Simulation summary

When a sheet of TeAsCl (P63mc) (5 layers) is calculated with HISS, the theoretical energy gap is 0.00 eV. When orthorhombic CaAg₂SiSe₄ (I222) is calculated with DFT-r2SCAN, the theoretical energy gap is 0.49 eV. We ran SOGGA on tetragonal Hg₄ZnS₅ (I4̄m2) and found that its theoretical energy gap is 0.00 eV. When the (010) surface of Ag2Zn2TeO6 (C2/m) (13.8 Å film) is calculated with DFT-HSE06, the theoretical energy gap is 2.27 eV. When orthorhombic Co₅Ga₆ (Immm) is calculated with DFT-HSE06, the theoretical energy gap is 0.00 eV. When Mg3RhCu2In3 (P-62m) is calculated with DFT-HSE06, the theoretical energy gap is 0.00 eV. We ran HISS on a sheet of monoclinic Zr₂NbTe₆ (C2/m) (N = 2 layers) and found that its theoretical energy gap is 0.00 eV. Experiment gives VRu (Pm-3m) a band gap of 0 eV (CsCl type, a metal, no gap). When CsCl-type VRu is calculated with BLYP, the theoretical energy gap is 0.00 eV. When Au3In2Bi2 (C2/m) is calculated with DFT-PBEsol, the theoretical energy gap is 0.00 eV. Measurements on bulk K2CdSnS4 (monoclinic) find a band gap of 2.2 eV. We ran DFT-HSE06 on the (100) surface of K2CdSnS4 (C2) (14.2 Å film) and found that its theoretical energy gap is 2.89 eV. When the (100) surface of Ba8La (I4/mmm) (19.0 Å film) is calculated with DFT-PBEsol, the theoretical energy gap is 0.00 eV. When the monoclinic PtNi₃Si₄ (001) surface (P2₁/m) (11.3 Å thick layer) is calculated with DFT-HSE06, the theoretical energy gap is 0.00 eV. We ran r²SCAN+D3(BJ)-ATM on the hexagonal MgSc₂N (112̄0) surface (P6₃/mmc) (6.4 Å thick layer) and found that its theoretical energy gap is 0.00 eV. We ran DFT-PBEsol on the orthorhombic Ti₃Mo (110) surface (Imma) (6.8 Å thick layer) and found that its theoretical energy gap is 0.00 eV. We ran DFT-HSE06 on trigonal MgYAlGe₂ (P3m1) and found that its theoretical energy gap is 0.00 eV. We ran DFT-HSE06 on the monoclinic Pt₂Pd₄In (001) surface (C2/m) (12.5 Å thick layer) and found that its theoretical energy gap is 0.00 eV. We ran HISS on the trigonal HgZnSeTe (112̄0) surface (P3m1) (6.4 Å thick layer) and found that its theoretical energy gap is 2.38 eV. We ran PBEsol+DMFT on orthorhombic RuCo₄NiCu₂ (Immm) and found that its theoretical energy gap is 0.00 eV. When trigonal SrGeF₆ (strontium hexafluorogermanate) (P312) is calculated with RS-DDH, the theoretical energy gap is 11.96 eV. We ran HISS on the (100) surface of Mg3ZnO4 (P4/nmm) (4.5 Å film) and found that its theoretical energy gap is 2.46 eV. We ran DFT-HSE06 on Cs2BrClF12 (R-3) and found that its theoretical energy gap is 4.85 eV. We ran HISS on the rhombohedral Ta₆Zn₇ (101̄1) surface (R3̄m) (4.3 Å thick layer) and found that its theoretical energy gap is 0.00 eV. We ran HISS on monoclinic SrCuNiF₆ (C2) and found that its theoretical energy gap is 5.85 eV. We ran DFT-HSE06 on rhombohedral Ti₇Cr₆ (R3̄m) and found that its theoretical energy gap is 0.00 eV. We ran r²SCAN+D3(BJ)-ATM on AgH3NBr (P21/m) and found that its theoretical energy gap is 2.75 eV. As measured, CuAlS2 (I-42d) has a band gap of 3.49 eV (chalcopyrite, direct). We ran DFT-PBEsol on chalcopyrite copper aluminium disulphide (I4̄2d) and found that its theoretical energy gap is 1.73 eV. Experiment gives KLaS2 (R-3m) a band gap of 3.82 eV (doped, band edge in photoluminescence excitation). We ran DFT-PBEsol on rhombohedral KLaS₂ (potassium lanthanum sulfide) (R3̄m) and found that its theoretical energy gap is 2.54 eV. In the lab, bulk CdS (P63mc) shows a band gap of 2.4 eV (295 K). We ran DFT-HSE06 on a (112̄0) slab of rhombohedral CdS (cadmium monosulfide) (R3m) (4.1 Å thick layer) and found that its theoretical energy gap is 3.24 eV. We ran HISS on the (001) surface of AuCu2 (I41/amd) (23.0 Å film) and found that its theoretical energy gap is 0.00 eV. When the (001) surface of V2CuGa (P21/m) (8.3 Å film) is calculated with DFT-HSE06, the theoretical energy gap is 0.00 eV. When the tetragonal Rh₄Pt₅Zn (110) surface (P4/mmm) (5.8 Å thick layer) is calculated with DFT-HSE06, the theoretical energy gap is 0.00 eV. In experiments on IrSbAs (phase not stated), the band gap is 0.4 eV (ceramic, thermal gap, approximate, from data up to 800 K, resistivity vs temperature). When IrSbAs (P21/c) is calculated with DFT-HSE06, the theoretical energy gap is 1.29 eV.